compound  space group  case  functional  remark  result  experimental value
FePtPdNi  Pmmm, #47  -1% uniaxial strain along [010]  MACE-MPA-0 (machine-learned potential)  -  volume 13.7 A^3/atom  -
MnHfSi  P63/mmc, #194  -  WC  doubtful  min. optical phonon freq. at Γ (imag. as negative) -170.9 cm-1  -
GaAlSb2  R3m, #160  -  DFT (LDA)  -  calculated bandgap 0.39 eV  -
Ti4AlN5  R-3m, #166  -  SevenNet-l3i5 (machine-learned potential)  without LO-TO splitting  highest Γ-point phonon frequency 657 cm-1  -
β-LiAg  Pm-3m, #221  -  MACE-MPA-0 (machine-learned potential)  without LO-TO splitting  highest Γ-point phonon frequency 298 cm-1  -
α-quartz GeO2  P3221  -  MACE-MPA-0 (machine-learned potential)  -  volume 14.4 A^3/atom  volume 13.54 Å³/atom (298 K, diffraction)
C15 NaPt2  Fd-3m  at 2.5 GPa  WC  -  volume 17.3 A^3/atom  NaPt2 (Fd-3m) at ambient pressure: volume 17.45 Å³/atom (diffraction)
CsLaNi4As4  C2/m  -  DFT (LDA)  -  volume 18.4 A^3/atom  -
A15 Mo3Ge  -  -  DFT (LDA)  -  formation energy -0.21 eV per atom  formation enthalpy -0.0544 eV/atom
Ni4AuCuSn2  R-3m, #166  -  DFT-PBEsol  -  formation energy -0.17 eV per atom  -
sanmartinite (ZnWO4)  -  +1% biaxial strain in the (001) plane  DFT-PBE  -  energy relative to the unstrained structure 1.058 meV per atom; average in-plane stress (σxx + σyy)/2 (tensile > 0) 1.635 GPa  -
SnGe7  P-43m, #215  -  SevenNet-l3i5 (machine-learned potential)  -  min. optical phonon freq. at Γ (imag. as negative) 66.95 cm-1  -
Sc2InGaSe6  R3, #146  +2% biaxial strain in the (0001) plane  DFT-PBE  doubtful: the gap is so narrow that the bands may be inverted  orientationally averaged effective hole mass (harmonic average) 0.606 m0  -
PtPdSi2  Pmn21, #31  -1.2% uniaxial strain along [100]  SevenNet-0 (machine-learned potential)  -  energy relative to the unstrained structure 0.242 meV per atom; uniaxial stress σ (positive in tension) -0.427 GPa  -
BaSr2Ti3O9  Cmmm, #65  +2% biaxial strain in the (001) plane, other dimensions held  DFT-PBEsol  doubtful  energy relative to the unstrained structure 11.82 meV per atom  -
PtNiGe  Pmn21, #31  -  PET-OMat-S (machine-learned potential)  -  K0 152 GPa  -
tetragonal PbTiO3  P4mm  -3.6% biaxial strain in the (110) plane, other dimensions held  DFT (r2SCAN)  -  orientationally averaged effective hole mass (harmonic average) 0.462 m0; energy relative to the unstrained structure 26.65 meV per atom; average in-plane stress (σxx + σyy)/2 (tensile > 0) -9.875 GPa  -
CaHF  F-43m, #216  -  DFT-PBEsol  -  min. optical phonon freq. at Γ (imag. as negative) 262.5 cm-1; mean electronic dielectric constant ε∞ 2.931; isotropically averaged refractive index n(λ → ∞) 1.712; birefringence (ne − no) 0.000  -
CsCl-type CsBr  Pm-3m, #221  -  DFT-PBEsol  without LO-TO splitting  highest Γ-point phonon frequency 69 cm-1  highest zone-centre phonon 76.39 cm⁻¹ (measured phonon dispersion)
Mg4HfTiO8  P2221, #17  -  DFT (r2SCAN)  -  volume 11.1 A^3/atom  -
K2BiNbO6  Pmm2, #25  -  DFT-PBEsol  -  volume 13.8 A^3/atom  -
cubic perovskite SrRuO3  -  -  DFT-PBE  -  volume 12.5 A^3/atom  SrRuO3 (Pnma): volume 12.08 Å³/atom (diffraction)
PdAuAl4  R-3m  -  MACE-MPA-0 (machine-learned potential)  -  volume 18.0 A^3/atom  -
MoSe2  -  sheet  DFT-PBEsol  -  ionization potential (IP) 5.36 eV  -
Al2AsSb  R3m  -  SevenNet-0 (machine-learned potential)  -  energy relative to the P-4m2 ordering 7.846 meV per atom  -
GaAl3S6  R3, #146  -  DFT-PBE  -  K0 93 GPa  -
ZrSiTe  P4/nmm, #129  -  optB88-vdW  -  volume 23.2 A^3/atom  volume 21.66 Å³/atom (295 K, diffraction)
Sn7Si  P3m1, #156  -  AM05  -  calculated bandgap 0.00 eV  -
Pb2CGe  P3m1, #156  -  DFT (r2SCAN)  doubtful: it includes the strain energy of another functional's geometry  formation energy 0.74 eV per atom  -
NbSSe  R3m, #160  -  GFN1-xTB (tight binding)  -  electronic density of states near the Fermi level (within about 0.2 eV) 1.432 states/eV per atom; mean magnitude of the group velocity on the Fermi surface 1.225 10⁵ m/s  -
Ag2YInTe4  I-4, #82  -  revPBE  -  calculated bandgap 1.09 eV  -
ZrSi3O8  C222, #21  -  DFT-PBE  -  formation energy -2.64 eV per atom  -